Simulation summary

Compound, Symmetry, Case, experiment, Theory, Remark, Result
KTlSe₂ (potassium thallium selenide), "I4/mcm, #140", "In-on-Tl substitution (In_Tl), 1 in 8", -, HSE06, -, calculated widest gap near the Fermi level 1.982 eV; calculated gap between filled and empty levels 1.982 eV
tetragonal SrTiO3, I4/mcm, "Mg substituting for Ti, 1 in 8", "undoped SrTiO3 (perovskite, I4/mcm): band gap = 3.22 eV (single crystal, 8 K, photoluminescence)", HSE06, "doubtful: the moment doesn't fit the electron count, so bands are partly filled on this k-mesh", calculated widest gap near the Fermi level 3.041 eV; calculated gap between filled and empty levels 0.000 eV; net spin moment of the cell 1.5 μB; largest spin moment on one atom 0.096 μB
NaHCN2, Pbcm, -, -, B3PW91, -, calculated widest gap near the Fermi level 5.968 eV; calculated gap between filled and empty levels 5.968 eV
Zn₂SiO₄ phase II, -, -, "Zn2SiO4 (willemite, R-3): band gap = 5.4 eV", r²SCAN+D4, -, calculated widest gap near the Fermi level 3.452 eV; calculated gap between filled and empty levels 3.452 eV
ordered Cs₀.₄Li₀.₆At, "C2/m, #12", -, -, HSE06, -, calculated widest gap near the Fermi level 3.707 eV; calculated gap between filled and empty levels 3.707 eV
hexagonal U₃O₈, -, "Hf-on-U substitution (Hf_U), 16.7% Hf", "U3O8 (Amm2): band gap = 1.89 eV (film, UV-vis spectroscopy)", r²SCAN, -, calculated widest gap near the Fermi level 1.366 eV; calculated gap between filled and empty levels 0.378 eV
ordered Cd₀.₂₅Zn₀.₇₅Te, "P-4m2, #115", "Cl-on-Te substitution (Cl_Te) (next to 2 Cd and 2 Zn), 1 in 16", -, AK13, -, calculated widest gap near the Fermi level 1.646 eV; calculated gap between filled and empty levels 0.000 eV
Sr3CoPtO6, R-3c, -, -, HSE06, doubtful, calculated widest gap near the Fermi level 3.741 eV